DFT results

crystal  space group  theory  remark  result  measured
NaTi2S4  P2/m  r2SCAN+rVV10  the magnetic order is undecided  highest magnetic moment on any atom 0.06 μ_B; net magnetization 0.01 T; absolute DOS spin polarization at E_F 0.0 %; E(lowest non-FM order) − E(FM) 0.0 meV per magnetic atom  -
ScCuH2  P4/mmm, no. 123  r²SCAN  -  highest magnetic moment on any atom 0.20 μ_B; net magnetization 0.11 T; absolute DOS spin polarization at E_F 0.0 %; E(lowest non-FM order) − E(FM) 7 meV per magnetic atom  -
BiTh2O2  I4/mmm, no. 139  r²SCAN  -  highest magnetic moment on any atom 0.13 μ_B; absolute DOS spin polarization at E_F 93 %  -
MoBr2F2  Cmmm, no. 65  rev-vdW-DF2  -  highest magnetic moment on any atom 0.58 μ_B; net magnetization 0.13 T; absolute DOS spin polarization at E_F 81 %; E(lowest non-FM order) − E(FM) 8 meV per magnetic atom  -
Li4MnOF4  P4/nmm  r2SCAN+U  -  highest magnetic moment on any atom 4.11 μ_B; net magnetization 0.00 T; E(lowest non-FM order) − E(FM) -80 meV per magnetic atom  -
NiMnSc2O6  R3, no. 146  r2SCAN+U  -  highest magnetic moment on any atom 2.57 μ_B; net magnetization 0.11 T; E(lowest non-FM order) − E(FM) -5 meV per magnetic atom  -
2H-tantalum disulfide  -  r2SCAN+rVV10  -  highest magnetic moment on any atom 0.32 μ_B; net magnetization 0.00 T; E(lowest non-FM order) − E(FM) -30 meV per magnetic atom  -
TlCrO3  Pnma  r2SCAN+U  -  highest magnetic moment on any atom 2.41 μ_B; net magnetization 0.00 T; E(lowest non-FM order) − E(FM) -21 meV per magnetic atom  ordered moment 2.46 μB (for Cr, at 1.5 K, by neutron diffraction, on a polycrystal)
CsMnBi  P4/nmm, no. 129  r2SCAN+rVV10  -  highest magnetic moment on any atom 4.38 μ_B; net magnetization 0.00 T; E(lowest non-FM order) − E(FM) -202 meV per magnetic atom  ordered moment 4.33 μB (for Mn, at 8.5 K, by neutron diffraction, on a powder)
SrRuPdAs2  I-4m2, no. 119  r²SCAN  the magnetic order is undecided  highest magnetic moment on any atom 0.10 μ_B; net magnetization 0.02 T; absolute DOS spin polarization at E_F 18 %; E(lowest non-FM order) − E(FM) 0.0 meV per magnetic atom  -
3R-NbS2  R3m  r2SCAN+rVV10  -  highest magnetic moment on any atom 0.43 μ_B; net magnetization 0.00 T; E(lowest non-FM order) − E(FM) -9 meV per magnetic atom  -
MnNiCuGe2  Pmma  r²SCAN  -  highest magnetic moment on any atom 3.60 μ_B; net magnetization 0.60 T; absolute DOS spin polarization at E_F 15 %; E(lowest non-FM order) − E(FM) 5 meV per magnetic atom  -
BaN  C2/m, no. 12  r²SCAN  the magnetic order is undecided  highest magnetic moment on any atom 0.09 μ_B; net magnetization 0.05 T; absolute DOS spin polarization at E_F 20 %; E(lowest non-FM order) − E(FM) 1 meV per magnetic atom  -
Sc4N3H  R-3m, no. 166  r²SCAN  the magnetic order is undecided  highest magnetic moment on any atom 0.20 μ_B; net magnetization 0.00 T; absolute DOS spin polarization at E_F 0.0 %; E(lowest non-FM order) − E(FM) -2.8 meV per magnetic atom  -
Ni2PdAgN  P4/mmm, no. 123  r²SCAN  -  highest magnetic moment on any atom 0.57 μ_B; net magnetization 0.26 T; absolute DOS spin polarization at E_F 44 %; E(lowest non-FM order) − E(FM) 17.5 meV per magnetic atom  -
YbFeRuP2  I-4m2, no. 119  r²SCAN  -  highest magnetic moment on any atom 1.04 μ_B; net magnetization 0.00 T; absolute DOS spin polarization at E_F 0.0 %; E(lowest non-FM order) − E(FM) -5 meV per magnetic atom  -
copper iron selenide  I-42d, no. 122  r²SCAN  -  highest magnetic moment on any atom 3.43 μ_B; net magnetization 0.00 T; E(lowest non-FM order) − E(FM) -344 meV per magnetic atom  -
RbVTeO6  P1, no. 1  r²SCAN  the magnetic order is undecided  highest magnetic moment on any atom 0.21 μ_B; net magnetization 0.00 T; absolute DOS spin polarization at E_F 79 %  -
GdY(PO4)2  I-4m2, no. 119  r²SCAN  the magnetic order is undecided  highest magnetic moment on any atom 6.88 μ_B; net magnetization 0.56 T; E(lowest non-FM order) − E(FM) 0.0 meV per magnetic atom  -
AgPt3O6  Cmmm, no. 65  r²SCAN  the magnetic order is undecided  highest magnetic moment on any atom 0.23 μ_B; net magnetization 0.06 T; absolute DOS spin polarization at E_F 36 %; E(lowest non-FM order) − E(FM) -1 meV per magnetic atom  -
zirconium trichloride  P6_3/mcm, no. 193  GGA-PBE  -  highest magnetic moment on any atom 0.07 μ_B; net magnetization 0.01 T; absolute DOS spin polarization at E_F 18 %; E(lowest non-FM order) − E(FM) 2 meV per magnetic atom  -
chromium disulfide  P4_2/mnm, no. 136  r2SCAN+rVV10  -  highest magnetic moment on any atom 2.39 μ_B; net magnetization 0.44 T; absolute DOS spin polarization at E_F 82 %; E(lowest non-FM order) − E(FM) 83 meV per magnetic atom  -
Ta2NiH2  I4cm, no. 108  r²SCAN  -  highest magnetic moment on any atom 0.36 μ_B; net magnetization 0.11 T; absolute DOS spin polarization at E_F 17 %; E(lowest non-FM order) − E(FM) 5 meV per magnetic atom  -
CsMnAs  P4/nmm, no. 129  r2SCAN+rVV10  -  highest magnetic moment on any atom 4.09 μ_B; net magnetization 0.00 T; E(lowest non-FM order) − E(FM) -340 meV per magnetic atom  ordered moment 4.07 μB (powder, for Mn, 10 K, neutron diffraction)
awaruite (FeNi3)  -  r²SCAN  -  highest magnetic moment on any atom 3.19 μ_B; net magnetization 1.43 T; absolute DOS spin polarization at E_F 58 %; E(lowest non-FM order) − E(FM) 111 meV per magnetic atom  ordered moment 2.99 μB (Cu3Au type, for Fe, ordered state), saturation magnetisation 1.265 T (300 K)
CoMoN2  R3m, no. 160  r²SCAN  -  highest magnetic moment on any atom 2.30 μ_B; net magnetization 0.00 T  -
Li2AuTe2  P-3m1, no. 164  r2SCAN+rVV10  the magnetic order is undecided  highest magnetic moment on any atom 0.16 μ_B; net magnetization 0.08 T; absolute DOS spin polarization at E_F 32 %; E(lowest non-FM order) − E(FM) 8 meV per magnetic atom  -
LiZrGe  P-62m, no. 189  r²SCAN  -  highest magnetic moment on any atom 0.40 μ_B; net magnetization 0.00 T; absolute DOS spin polarization at E_F 0.0 %; E(lowest non-FM order) − E(FM) -11 meV per magnetic atom  -
Li8BaAu  P-3m1, no. 164  r2SCAN+rVV10  -  highest magnetic moment on any atom 0.20 μ_B; net magnetization 0.03 T; absolute DOS spin polarization at E_F 19 %; E(lowest non-FM order) − E(FM) 38.8 meV per magnetic atom  -
Zr6FeBi2  P-62m, no. 189  r²SCAN  -  highest magnetic moment on any atom 2.08 μ_B; net magnetization 0.00 T; absolute DOS spin polarization at E_F 0.0 %; E(lowest non-FM order) − E(FM) -6 meV per magnetic atom  -
Mn3SnTe4  R-3m, no. 166  r2SCAN+rVV10  -  highest magnetic moment on any atom 4.39 μ_B; net magnetization 0.00 T; E(lowest non-FM order) − E(FM) -100 meV per magnetic atom  -
NaNi2O4  Pm  r²SCAN  the magnetic order is undecided  highest magnetic moment on any atom 0.82 μ_B; net magnetization 0.15 T; absolute DOS spin polarization at E_F 100 %; E(lowest non-FM order) − E(FM) 0.0 meV per magnetic atom  -